| Compound | Space group | System | Functional | Remark | Result | observed |
|---|---|---|---|---|---|---|
| orthorhombic Zr6Co5Bi6 | Pmm2 | - | r2SCAN | - | V/N 21 Å³ per atom | - |
| orthorhombic LuPaO4 | Pmmn | - | HSE06 | - | calculated VBM–CBM gap 4.5 eV | - |
| cubic HgGa2F6 | Fd-3m | - | r2SCAN+rVV10 | - | mass per unit volume 5.85 g cm⁻³; crystal binding energy relative to isolated atoms 3.90 eV/atom | - |
| tetragonal Sc2SnTe | I41/amd | - | r2SCAN+rVV10 | - | B_0 67 GPa | - |
| tetragonal Ir4Zn | I4/m | - | r2SCAN | - | modulus of rigidity 155 GPa; Young's modulus of elasticity 398 GPa | - |
| hexagonal Nb3Mo2Ge3C | P63/mcm | - | r2SCAN | - | modulus of rigidity 102 GPa; Young's modulus of elasticity 264 GPa | - |
| BaBiSe2F | P4/nmm | - | optB86b-vdW | - | enthalpy of formation -1.8 eV/atom | - |
| AlVMoO7 | P-1 | - | r2SCAN | - | average surface energy of the equilibrium crystal shape 0.42 J m⁻²; area fraction of the dominant facet family in the Wulff shape 49 %; degree of flatness of the equilibrium particle shape 1.68; degree of elongation of the equilibrium particle shape 1.35; Wadell sphericity of the Wulff polyhedron 0.80; formation energy of a 5 nm nanoparticle -2.495 eV/atom | - |
| CsWS3 | Immm | - | r2SCAN+rVV10 | - | magnetization M 0.0 μB per atom | - |
| orthorhombic Ba3NSe | Cmcm | - | r2SCAN | - | enthalpy of formation -1.2 eV/atom | - |
| triclinic OsIrSiP7 | P1 | - | r2SCAN | - | magnetization M 0.0 μB per atom | - |
| Ca2Cd2As2Se | R-3m | - | r2SCAN+rVV10 | - | mass per unit volume 5.17 g cm⁻³; energy above the convex hull of competing phases 10 meV atom⁻¹; crystal binding energy relative to isolated atoms 3.46 eV/atom | - |
| tetragonal Hf4MoTe4 | I4/m | - | r2SCAN | - | magnetization M 0.0 μB per atom | - |
| cubic Nb3Sb | Pm-3n | - | r2SCAN | - | V/N 18 Å³ per atom | volume = 18.24 Å³/atom (diffraction) |
| rhombohedral ordered BSe0.5S0.5 | R3m | - | r2SCAN+rVV10 | - | B_0 55 GPa | - |
| tetragonal Ca7Co8N8 | P-4m2 | - | r2SCAN | - | mass per unit volume 4.07 g cm⁻³; energy above the convex hull of competing phases 97 meV atom⁻¹; crystal binding energy relative to isolated atoms 4.50 eV/atom; electronic DOS g(E_F) 0.22 per eV per atom | - |
| Li2GdSiN3 | C2/m | - | r2SCAN | - | enthalpy of formation -1.1 eV/atom | - |
| rhombohedral Al2S3 (aluminium sulfide) | R3m | (01-12) face | r2SCAN+rVV10 | perhaps lowered by a distortion | specific surface energy 0.8 J m⁻² | - |
| monoclinic BiCu2SbS4 | P21/m | - | r2SCAN+D4 | - | magnetization M 0.0 μB per atom | - |
| tetragonal Cr2B (dichromium boride) | I4/mcm | (312) face, ISPIN = 1 | r2SCAN | - | workfunction 4.6 eV | Cr2B (phase not stated): work function = 2.58 eV (298 K) |
| monoclinic ordered Mg1.5Cd0.5RhCuSb2 | Pm | - | r2SCAN+rVV10 | - | V/N 20 Å³ per atom | - |
| orthorhombic Li4BaZn | Pmma | ISPIN = 1 | r2SCAN | - | mass per unit volume 2.47 g cm⁻³; crystal binding energy relative to isolated atoms 1.67 eV/atom; electronic DOS g(E_F) 0.681 per eV per atom | - |
| cubic AuZnAl | F-43m | - | r2SCAN | - | modulus of rigidity 18 GPa; Young's modulus of elasticity 52 GPa | - |
| trigonal Cs2Sc4O7 | P-31m | - | r2SCAN+rVV10 | - | magnetization M 0.0 μB per atom | - |
| monoclinic AcSBr | P21/c | - | HSE06 | - | calculated VBM–CBM gap 4.1 eV | - |
| Mg3CdTe4 | I-42m | - | HSE06+D3 | - | magnetization M 0.0 μB per atom | - |
| monoclinic BiAlTe3 | P21/m | - | r2SCAN+rVV10 | - | B_0 18 GPa | - |
| cubic Ti3Cd | Pm-3n | - | r2SCAN | - | mass per unit volume 6.02 g cm⁻³; crystal binding energy relative to isolated atoms 3.78 eV/atom; electronic DOS g(E_F) 0.904 per eV per atom | - |
| monoclinic ordered ZnIn0.5Ga0.5AlSnN4 | Pc | - | r2SCAN+rVV10 | - | mass per unit volume 5.96 g cm⁻³; energy above the convex hull of competing phases 23 meV atom⁻¹; crystal binding energy relative to isolated atoms 4.44 eV/atom | - |
| orthorhombic Hf3Si4AsTe | Pmmn | - | r2SCAN | - | mass per unit volume 8.29 g cm⁻³; energy above the convex hull of competing phases 113 meV atom⁻¹; crystal binding energy relative to isolated atoms 5.36 eV/atom; electronic DOS g(E_F) 0.37 per eV per atom | - |
| M'-YTaO4 | P2/c | - | DD-RSH-CAM with spin-orbit coupling | - | calculated energy by which the lowest direct gap exceeds the band gap with the DD-RSH-CAM functional 0.45 eV | - |
| trigonal Pd2PtAl6 | P-3m1 | - | r2SCAN | - | enthalpy of formation -0.7 eV/atom | - |